Crystal & Symmetry & System & Method & Remark & Result & experiment \\
\hline
MgGa2SiAs4 & I-42m & - & r2SCANh & - & calculated smallest direct band-gap energy E$_g$,dir 1.69 eV; calculated band-gap energy (incl. SOC) 1.61 eV; mass density 4.44 g cm⁻³; energy relative to the most stable decomposition products 15 meV/atom & - \\
double perovskite Sr$_2$AlNbO$_6$ & - & - & DFT (r2SCAN) & - & E$_b$ (hydrogenic donor) 57.8 meV; donor Bohr radius 4.67 Å; static relative permittivity ε$_r$ screening a point charge 25.7 & - \\
Ca3C3Br2 & Cmcm & - & hybrid DFT (HSE06) & - & calculated E$_{gap}$ 1.97 eV & - \\
copper palladium sulfide (CuPdS$_2$) & P4$_2$/mmc & - & DFT (r2SCAN) & - & modulus of rigidity 17 GPa; elastic modulus (E) 48 GPa & - \\
Os-Cu compound OsCu$_{63}$ & Fm$\bar{3}$m & - & DFT (r2SCAN) & - & modulus of rigidity 58 GPa; elastic modulus (E) 155 GPa & - \\
Y16Mo15O48Te & P-1 & - & hybrid DFT (HSE06) & - & volume 12.2 Å³/atom & - \\
IrSi$_7$O$_{16}$ & C2 & - & r2SCAN, with HSE06's ε∞ & - & static ε$_r$ 4.4 & - \\
titanium oxide (Ti$_3$O$_4$) & I4/mmm & (001) surface plane, sites: 1 & RPA, on RPBE's structures & - & RPA adsorption energy of H 0.07 eV & - \\
strontium zirconium nitride (SrZrN$_2$) & R$\bar{3}$m & - & DD-r2SCANH with spin-orbit coupling & - & calculated E$_{gap}$ 1.23 eV & - \\
strontium cadmium phosphide (Sr$_2$CdP$_2$) & Cmc2$_1$ & - & DFT (r2SCAN) & - & r2SCAN high-frequency relative permittivity 8.02 & - \\
Ag2Ga2Se3S & C2 & - & r2SCAN+rVV10 & - & calculated smallest direct band-gap energy E$_g$,dir 1.17 eV & - \\
Ti$_5$C$_3$Se$_2$ & R$\bar{3}$m & - & DFT (r2SCAN) & - & bulk modulus K 186 GPa & - \\
Ni-Pd compound Ni$_7$Pd$_5$ & C2/m & - & DFT (r2SCAN) & - & modulus of rigidity 66 GPa; elastic modulus (E) 177 GPa & - \\
SiO$_2$ & C2/m & - & r2SCAN+rVV10 & - & volume 18.7 Å³/atom & volume = 18.37 Å³/atom (diffraction) \\
orthorhombic LaBO$_3$ & - & Vac$_{O}^{0}$ center & hybrid DFT (HSE06) & - & total magnetic moment change ΔM upon vacancy formation 0.00 μB & - \\
MgTi(PO$_4$)$_2$ & Pmc2$_1$ & - & r2SCAN+U & - & modulus of rigidity 52 GPa; elastic modulus (E) 122 GPa & - \\
Li-Y-Zn compound Li$_2$Y$_2$Zn$_{15}$ & R$\bar{3}$m & (0001) surface plane & RPBE & - & nitrogen adsorption energy calculated with the RPBE functional -0.71 eV & - \\
La-Pd-Ga compound LaPd$_2$Ga & Pnma & (101) surface plane & DFT (r2SCAN) & on (101), with the saddle 0.66 eV below the gas & r²SCAN barrier height E$_b$ for dissociative chemisorption of gaseous H$_2$S 0.00 eV & - \\
BiZrO4 & P-1 & - & r2SCAN+rVV10 & - & magnetic moment 0.00 μ_B/atom & - \\
lanthanum titanium antimonide (LaTiSb$_3$) & Pbcm & face: (1 0 0) & r2SCAN+rVV10, with faces that a learned potential relaxed and DFT didn't & - & nanoparticle formation energy ΔE$_f$ at a size of 5 nm, using slab models relaxed only with a machine-learned interatomic potential -0.665 eV atom⁻¹ & - \\
magnesium zinc selenide (Mg$_4$ZnSe$_5$) & P2$_1$ & (100) surface plane & DFT (r2SCAN) & - & surface energy γ 0.47 J/m^2 & - \\
Hf$_3$C$_2$O & P$\bar{3}$m1 & - & DFT (r2SCAN) & - & formation energy -1.67 eV atom⁻¹ & - \\
gold ruthenium telluride (AuRuTe$_4$) & P2/m & (111) surface plane & DFT (r2SCAN) & - & vacuum work function 4.98 eV & - \\
titanium aluminum germanide (Ti$_4$AlGe$_7$) & I$\bar{4}$m2 & (114) surface plane & DFT (r2SCAN) & - & surface energy γ 1.32 J/m^2 & - \\